DFT results

TiIrO4 (titanium iridium oxide) (space group Cmmm), +1.5% uniaxial strain along [001] / PBEsol / volume: 10.6 Å³ per atom
NbV3O8 (niobium vanadium oxide) (space group Pmmm) / PBEsol / volume: 10.2 Å³ per atom
ordered PbS0.5Se0.5 (space group C2/m), +2% biaxial strain in the (001) plane / PET-MAD-S 1.6 (machine-learned potential) / volume: 28.8 Å³ per atom
quartz (SiO2) (space group P3221), at 3 GPa / r²SCAN / volume: 11.8 Å³ per atom; vs expt.: SiO2 (P3221) at ambient pressure: volume 12.57 Å³/atom (diffraction)
stannite Cu2HgSnSe4 / LDA / volume: 23.5 Å³ per atom; vs expt.: volume 24.25 Å³/atom (diffraction)
rock-salt LiBr (space group Fm-3m), at 10 GPa / PBEsol / volume: 16.0 Å³ per atom; vs expt.: LiBr (Fm-3m) at ambient pressure: volume 20.81 Å³/atom (diffraction)
cubic SrHfO3 (space group Pm-3m) / optB88-vdW / volume: 13.9 Å³ per atom
Rb3Mn2O2F7 (space group C2/c) / PBE+U / volume: 17.2 Å³ per atom
Ga4PN3 (space group P-43m) / PBE / volume: 13.8 Å³ per atom
cubic perovskite SrTiO3, -4.5% biaxial strain in the (111) plane / PBE / volume: 11.6 Å³ per atom; vs expt.: unstrained SrTiO3 (Pm-3m): volume 11.91 Å³/atom (diffraction)
ordered Sn0.75Ge0.25O (space group Cm) / LDA / volume: 16.1 Å³ per atom
InSb (indium antimonide) (space group Immm) / revTPSS / volume: 26.6 Å³ per atom; vs expt.: InSb (F-43m): volume 33.98 Å³/atom (diffraction)
Sn3STe2 (space group P-3m1), P-3m1 order with 17% unlike pairs / PBE / volume: 30.0 Å³ per atom
body-centered tetragonal In, at 1 GPa / RPBE / volume: 27.5 Å³ per atom; vs expt.: In (I4/mmm) at ambient pressure: volume 26.14 Å³/atom (diffraction)
Ba2SrTi3O9 (barium strontium titanium oxide) (space group P4mm), +1.6% biaxial strain in the (001) plane / PET-MAD-S 1.6 (machine-learned potential) / volume: 12.8 Å³ per atom
Sn2GeSiO8 (space group Cmm2) / r²SCAN / volume: 10.2 Å³ per atom
Au-In compound AuIn3 (space group Pm-3n) / PBE / volume: 24.8 Å³ per atom
Co (space group Im-3m) / EAM (force field) / volume: 11.1 Å³ per atom; vs expt.: Co (Fm-3m): volume 11.13 Å³/atom (291 K, diffraction)
rock-salt KBr (space group Fm-3m) / WC / volume: 35.6 Å³ per atom; vs expt.: volume 35.69 Å³/atom (diffraction)
AgCuS2 (silver copper sulfide) (space group P21/c), +1.5% biaxial strain in the (001) plane / PET-OMat-S (machine-learned potential) (remark: doubtful: it relaxed to a cell whose proportions differ from the given one's by over 8%) / volume: 19.1 Å³ per atom
WN (tungsten nitride) (space group P63mc), +3% biaxial strain in the (0001) plane / r²SCAN / volume: 12.2 Å³ per atom; vs expt.: unstrained WN (P-6m2): volume 10.23 Å³/atom (diffraction)
KYS2 (space group R-3m), +1.5% uniaxial strain along [1-100] / MACE-MPA-0 (machine-learned potential) / volume: 26.5 Å³ per atom; vs expt.: unstrained KYS2 (R-3m): volume 25.54 Å³/atom (293 K, diffraction)
cubic spinel ZnIn2O4 / PET-MAD-S 1.6 (machine-learned potential) / volume: 12.7 Å³ per atom
ordered PbSn0.5Ge0.5 (space group P-4m2) / WC / volume: 34.6 Å³ per atom